Task: estimate the DFT-r2SCAN result for Pd₁₈BTe₂₄ (#8) (non-spin-polarized).
Answer: theoretical density 8.25 g/cm3, cohesive energy of the solid 3.41 eV/atom and DOS(EF) 0.475 per eV per atom

Q: What does DFT-r2SCAN give for the (01-15) surface of Mo7Cr (R-3m)?
A: The work function is 4.00 eV.

Q: What does rev-vdW-DF2 give for montroydite (mercuric oxide)?
A: The theoretical density is 10.61 g/cm3 and the signed distance to the hull of all other phases (positive above) is -342 meV per atom.
In experiments on it, the density is 11.14 g/cm³ (298 K).

Task: estimate the DFT-HSE06 result for FeGa₂O₄ (#74).
Answer: theoretical bandgap energy 1.25 eV

Task: estimate the HSE06, as a correction to r2SCAN+U+rVV10 result for the (100) face of Ni₂SiO₄ (nickel orthosilicate) (#227).
Answer: IP_HSE06 8.10 eV and hybrid-functional (HSE06) electron affinity at the most stable facet 3.16 eV

Task: estimate the r2SCAN+rVV10 result for LiSbF₄ (lithium tetrafluoroantimonate) (#19) (non-spin-polarized).
Answer: theoretical minimum vertical gap between the valence and conduction bands 5.86 eV

Task: estimate the DFT-r2SCAN result for the (103) face of La₃GaTe₂ (#70).
Answer: surface energy γ 0.55 J/m2

Task: estimate the DFT-r2SCAN result for the (10-11) face of Pd₄Al₃Ge (#146).
Answer: surface energy γ 1.29 J/m2

Task: estimate the r2SCANh result for Zn₇BeIn₈Al₈O₃₂ (#42).
Answer: theoretical E_gap with SO coupling 3.26 eV, theoretical density 5.57 g/cm3 and signed distance to the hull of all other phases (positive above) 110 meV per atom

Task: estimate the DFT-r2SCAN result for SmCo4B (P6/mmm).
Answer: volume 12.5 Å3/atom

Task: estimate the DFT-HSE06 result for SrGa₂As₂ (#10).
Answer: theoretical bandgap energy 0.83 eV

Task: estimate the DFT-r2SCAN result for Gd₂CoGa₄Ge₂ (#139).
Answer: volume 18.7 Å3/atom

Q: What does DFT-r2SCAN give for ZrPt3 (P63/mmc)?
A: The formation enthalpy is -1.10 eV/atom.

Q: What does DFT-r2SCAN give for PtZnSb (#216)?
A: The G-modulus is 25 GPa and the Young's modulus is 70 GPa.

Task: estimate the DFT-r2SCAN result for TiNi₆Ge (#123).
Answer: theoretical density 8.76 g/cm3, signed distance to the hull of all other phases (positive above) 2 meV per atom, cohesive energy of the solid 4.91 eV/atom and DOS(EF) 0.33 per eV per atom

Q: What does r2SCAN+rVV10 give for Pd₃P₂S₈ (palladium thiophosphate) (#164)?
A: The theoretical density is 3.57 g/cm3, the signed distance to the hull of all other phases (positive above) is -42 meV per atom and the cohesive energy of the solid is 3.83 eV/atom.

Q: What does the study of doping limits (r2SCAN+rVV10, against HSE06's band edges) give for KBi2CuS4 (Cmc21)?
A: The n-type Fermi-level limit below EC is 0.41 eV, the p-type doping limit above the VBM is 0.51 eV and the max(n-type doping limit below CBM, p-type doping limit above VBM) is 0.51 eV.

Q: What does DFT-r2SCAN give for InAlSb₂ (#122)?
A: The formation enthalpy is -0.26 eV/atom.

Task: estimate the the study of doping limits (r2SCAN+rVV10, against HSE06's band edges) result for chalcopyrite silver indium sulfide.
Answer: p-type doping limit above the VBM 0.09 eV and n-type Fermi-level limit below EC -0.075 eV

Q: What does DFT-HSE06 give for Sr6ScCr(BO3)6 (R-3) (remark: the magnetic order is undecided)?
A: The magnetic moment per atom is 0.09 μB/atom.

Q: What does r2SCAN+rVV10 give for CaSnF₆ (#148)?
A: The volume is 15.0 Å3/atom.

Task: estimate the DFT-r2SCAN result for rhombohedral yttrium oxyfluoride.
Answer: G-modulus 70 GPa and Young's modulus 180 GPa

Q: What does r2SCAN+rVV10 give for AlAsSe₃ (#36)?
A: The theoretical density is 4.57 g/cm3, the signed distance to the hull of all other phases (positive above) is 50 meV per atom and the cohesive energy of the solid is 3.50 eV/atom.

Task: estimate the DFT-PBEsol result for A15 Nb3Pt (Pm-3n).
Answer: volume 16.9 Å3/atom
Measurements on Nb3Pt (Pm-3n) find a volume of 17.16 Å³/atom (diffraction).